r2SCAN predicts that the (11-20) surface of TiTa2Ru4Al (R-3m) (6.5 Å film) has a D(E) averaged from about 0.2 eV below to about 0.2 eV above EF of 0.721 states/eV per atom.

HSE06 predicts that tetragonal YC2 (remark: doubtful: it includes the strain energy of another functional's geometry) has a ΔEf of -0.30 eV atom⁻¹. When it is measured, the formation enthalpy is -105 kJ/mol (298 K, solid-state galvanic cell).

LDA gives monoclinic ordered Ga0.5Al0.5Sb (Cm) a volume of 28.5 A^3/atom.

PBEsol gives Au_Si in A15 Mo3Si (Pm-3n) (sublattice concentration 1/8) a lattice parameter along the a axis of 4.879 Å, a ⟨d⟩ from the doped site to its 12 NNs of 2.776 Å and a ΔV_atom/V_atom of 1.102 %.

PBEsol predicts that Bi_Si in cubic FeSi (Pm-3m) (sublattice concentration 1/16) (remark: doubtful: the average over energy may be far from the value at the Fermi level itself, and can even change the other way) has a D(E) averaged from about 0.4 eV below to about 0.4 eV above EF of 0.653 states/eV per atom.

PBEsol predicts that a two-dimensional (2D) nanosheet of ZrTe3 (remark: doubtful) has an electron work function of 4.93 eV.

PBEsol gives Bi_Se (site 1 of 2) in a sheet of Sb2Se3 (sublattice concentration 1/18) a substitutional energy of 1.28 eV.

vdW-DF predicts that orthorhombic Sc2NiPtSe7 (Imma) (remark: doubtful: it includes the strain energy of another functional's geometry) has a ΔEf of -0.79 eV atom⁻¹.

revTPSS gives V_Zr⁰ in rhombohedral ZrTi3C3N (R3m) (pure-element reservoirs, 32-atom supercell) (remark: doubtful: it includes the strain energy of another functional's geometry) an E_f of 6.80 eV.

LDA gives rhombohedral InSbSnS(11-20) surface (R3m) (film 4.8 angstroms in thickness) an ionization energy of 5.00 eV.

MS2 predicts that SC16 GaAs (Pa-3) (remark: doubtful: it includes the strain energy of another functional's geometry) has a ΔEf of -0.21 eV atom⁻¹. In the lab, GaAs (F-43m) shows a formation enthalpy of -71 kJ/mol (298 K).

HSEsol gives Si substituting for Ge in Sc2Rh5B2Ge (P4/mbm) (1 in 4) a D(E) averaged from about 0.4 eV below to about 0.4 eV above EF of 0.170 states/eV per atom.

r2SCAN gives CsMgH3 (R-3m) a lattice parameter along the a axis of 6.228 Å and a c-axis lattice parameter of 22.22 Å. In the lab, it shows a = 6.252, c = 22.382 Å (X-ray and neutron powder diffraction at ambient conditions).

LDA predicts that hexagonal YIr3B2 (P6/mmm) has a D(E) averaged from about 0.4 eV below to about 0.4 eV above EF of 0.367 states/eV per atom.

HSE06 gives hexagonal GeSi2 (P6_3/mmc) a computed max. energy gap near EF of 0.770 eV and a computed HOMO-LUMO gap of 0.770 eV.

HISS gives the (001) surface of VNbO4 (C2/m) (12.5 Å film) a net spin moment of 0.33 μ_B/atom.